First-principles data

When rock-salt NbC (+1.6% biaxial strain in the (001) plane) is calculated with GGA-PBE, the average volume per atom is 12 Å3/atom. Experiment gives unstrained NbC (Fm-3m) a volume of 11.16 Å³/atom (diffraction).